Compound, Symmetry, System, Method, Result, lab value
V₃N, P6₃22, -, HSE06, density of states N(E) averaged over approximately E_F ± 0.2 eV 0.656 states/eV per atom, -
MgSiO₃ post-perovskite, -, "uniaxial ε_[010] = +2%, ε_⊥ = 0", PBEsol, lowest optical phonon frequency at Γ (imaginary shown as negative) 184.9 1/cm; average electronic part of the relative permittivity 3.443; isotropically averaged refractive index n(λ → ∞) 1.855, "unstrained MgSiO3 (Pbca): electronic permittivity = 2.76 (along a, 60 K, polarised infrared reflectance); unstrained MgSiO3 (clinoenstatite): refractive index = 1.66 (at 589 nm, single listed index)"
Mn₃WB₈, Fmmm, -, PBEsol, K_0 283 GPa, -
MnAl2Te4, I-42m, +3.38% shear strain between [001] and [110], mTASK, net magnetization 0.00 μB/atom, -
Cd₂Zn₂S₃Se, Cmm2, "ε_[010] = +1.2%, uniaxial", HSE06, calculated energy band gap 2.25 eV, -
Zr2RuRh, Fm-3m, -, SCAN, volume per atom 17.3 Å³ per atom, -
In₂Ga₃AsBi₄, R3m, with the lattice vectors of In₂Al₃AsBi₄, HSE12s, density of states N(E) averaged over approximately E_F ± 0.2 eV 0.077 states/eV per atom, -
Ag₂POF₅, Imm2, -, SevenNet-l3i5 (machine-learned potential), E_form -1.79 eV/atom, -